Calculated properties

According to PBEsol, HfZrNi12Sb2 (I4/mmm) has a volume of 12.5 Å³/atom.
At the PBE0 level, Ba$_2$SeH$_2$ (I4/mmm, no. 139) shows a volume of 24.2 Å³/atom.
According to PBEsol, SnGeC$_8$ (Cm, no. 8) has a volume of 8.4 Å³/atom.
According to PET-MAD-S 1.6 (machine-learned potential), Sc$_5$ZrSb$_6$ (C2/m, no. 12) has a volume of 25.5 Å³/atom.
At the r²SCAN level, Sn$_3$Ge$_3$N$_8$ (Imm2, no. 44) shows a volume of 11.6 Å³/atom.
According to r²SCAN, Zr$_2$Ge (P4/nmm, no. 129) has a volume of 20.2 Å³/atom.
At the PBEsol level, LaCr$_2$Ge$_2$C (P4/mmm, no. 123) shows a volume of 14.8 Å³/atom.
According to PBEsol, Ta$_2$CrCo (P4/mmm, no. 123) has a volume of 14.0 Å³/atom.
According to rev-vdW-DF2, SnWMoSe$_6$ (Cm, no. 8) has a volume of 22.6 Å³/atom.
According to PBEsol, CaPtAs (Pmc2$_1$, no. 26) has a volume of 20.9 Å³/atom.
According to PET-OMat-S (machine-learned potential), CaMgLa$_4$Se$_6$ (P2/m, no. 10) has a volume of 27.0 Å³/atom.
At the PBEsol level, Co$_2$Ni$_3$Al$_3$ (Amm2, no. 38) shows a volume of 11.2 Å³/atom.
At the r²SCAN level, CaLaIr$_4$P$_4$ (P4/mmm, no. 123) shows a volume of 17.0 Å³/atom.
Measurements on ZnGeN2 (Pna21) find a volume of 11.40 Å³/atom (diffraction). At the PET-OMat-S+D3(BJ) (machine-learned potential) level, beta-NaFeO2-type ZnGeN$_2$ shows a volume of 11.5 Å³/atom.
According to HSE06, Ba4Ir2AlGa (Pm) has a volume of 37.6 Å³/atom.
According to MACE-MPA-0 (machine-learned potential), Pt$_3$Pd (P6$_3$/mmc, no. 194) has a volume of 15.7 Å³/atom.
Experiment gives NaAlAsO4F (C2/c) a volume of 10.93 Å³/atom (diffraction). According to PBEsol, NaAlAsO$_4$F (C2/c, no. 15) has a volume of 11.3 Å³/atom.
At the HSE06 level, Zr7TaC4 (P3m1) shows a volume of 16.8 Å³/atom.
At the r²SCAN level, NbMo$_6$ (R$\bar{3}$m, no. 166) shows a volume of 16.0 Å³/atom.
At the r²SCAN level, Rb2CdO2 (Pbcn) shows a volume of 21.3 Å³/atom.
At the r²SCAN level, Cu$_3$AgGe$_2$S$_6$ (P1, no. 1) shows a volume of 19.2 Å³/atom.
According to rVV10, PtTa$_2$Se$_6$ (C2/m, no. 12) has a volume of 23.1 Å³/atom.
According to PET-OMat-S (machine-learned potential), MgLaSn (I4/mmm, no. 139) has a volume of 29.0 Å³/atom.
At the MACE-MPA-0 (machine-learned potential) level, Ba$_3$FeSn$_2$O$_9$ (P$\bar{3}$m1, no. 164) shows a volume of 14.3 Å³/atom.
At the r2SCAN-L level, ordered Ti<sub>2</sub>Mo<sub>0.5</sub>W<sub>0.5</sub>P<sub>2</sub> (P4/m) shows a volume of 14.2 Å³/atom.
According to PET-OMAD-S (machine-learned potential), Nb$_6$W (C2/m, no. 12) has a volume of 17.3 Å³/atom.
At the PBEsol level, ordered BeSn<sub>0.5</sub>Si<sub>0.5</sub>Sb<sub>2</sub> (I-4) shows a volume of 25.9 Å³/atom.
At the PBEsol level, Mg$_5$In (Amm2, no. 38) shows a volume of 22.5 Å³/atom.
When Sb2Se3 (Pnma) is measured, the volume is 26.92 Å³/atom (diffraction). At the r2SCAN+D3(BJ) level, Sb$_2$Se$_3$ (P2$_1$/c, no. 14) shows a volume of 28.5 Å³/atom.
According to PET-OMat-S (machine-learned potential), Sc$_8$BiSbSe$_6$ (Cmmm, no. 65) has a volume of 22.2 Å³/atom.
According to SCAN, Hf$_3$C (P6$_3$22, no. 182) has a volume of 17.7 Å³/atom.
At the LDA level, Sc$_4$P$_3$Se (Pm$\bar{3}$m, no. 221) shows a volume of 18.0 Å³/atom.